## BaAgLiSe<sub>2</sub> [Cmme]
r²SCAN results
volume: 25.1 Å³ per atom

## C<sub>28</sub>H<sub>16</sub>S<sub>2</sub> [P2<sub>1</sub>/c]
HSE06+D3(BJ) results
volume: 9.9 Å³ per atom
measured: volume = 10.14 Å³/atom (113 K, diffraction)

## MgMnCu4Zn2 [P4/mmm]
r²SCAN results
volume: 13.2 Å³ per atom

## Ti3Pd2PtIn3 [P-62m]
r²SCAN results
volume: 17.6 Å³ per atom

## hexagonal NbB<sub>2</sub>
optB88-vdW results
volume: 9.3 Å³ per atom

## MgZrF<sub>6</sub> [P4/mmm], P4/mmm order with 67% unlike pairs
HSE results
volume: 16.3 Å³ per atom

## ordered Hg<sub>0.25</sub>Cd<sub>0.75</sub>S<sub>0.75</sub>Te<sub>0.25</sub> [P3m1]
GGA-PBEsol results
volume: 27.2 Å³ per atom

## Sb<sub>3</sub>Al<sub>5</sub>PAs<sub>7</sub> [R3m]
r²SCAN results
volume: 26.4 Å³ per atom

## GdOH [R-3m], +1.5% biaxial strain in the (0001) plane
r²SCAN results
volume: 13.5 Å³ per atom

## famatinite (Cu<sub>3</sub>SbS<sub>4</sub>), -0.8% uniaxial strain along [110]
PET-MAD-S 1.6 (machine-learned potential) results
volume: 19.3 Å³ per atom
measured: unstrained Cu3SbS4 (I-42m): volume = 19.55 Å³/atom (diffraction)

## AgCuCdSiTe4 [I-4]
DFT-LDA results
volume: 28.1 Å³ per atom

## C<sub>3</sub>H<sub>9</sub>ISn [P2<sub>1</sub>/m], at 3 GPa
r²SCAN+D3(BJ) results
volume: 10.7 Å³ per atom

## TiPt<sub>2</sub>Al [P4/mmm], -3% biaxial strain in the (001) plane
vdW-DF3-opt2 results
volume: 14.5 Å³ per atom

## IrCoCu2Al6 [P-3m1], P-3m1 order with 33% unlike pairs
GGA-PBEsol results
volume: 14.5 Å³ per atom

## TaOF<sub>2</sub> [P4/mmm]
AM05 results
volume: 16.0 Å³ per atom

## PdSe2 [P21/c], -2% biaxial strain in the (010) plane
rVV10 results
volume: 22.1 Å³ per atom
measured: unstrained PdSe2 (Pbca): volume = 21.20 Å³/atom (diffraction)